DFT results

PBE+D3 gives orthorhombic FeSe2 an elastic modulus C33 of 252 GPa, an elastic modulus C44 of 74.6 GPa and an elastic modulus C66 of 125 GPa. r²SCANh predicts that CrAs in Pnma has an elastic modulus C33 of 146 GPa, an elastic modulus C44 of 98.8 GPa and an elastic modulus C66 of 56.6 GPa. r2SCAN gives ZrSi2 in Cmcm an elastic modulus C33 of 297 GPa, an elastic modulus C44 of 110 GPa and an elastic modulus C66 of 114 GPa. optB88-vdW gives HoVO4 in I41/amd, No. 141 an elastic modulus C33 of 311 GPa, an elastic modulus C44 of 47.1 GPa and an elastic modulus C66 of 18.4 GPa. Experimentally, it has a C33 of 310.5 GPa, a C44 of 48.5 GPa and a C66 of 16.07 GPa.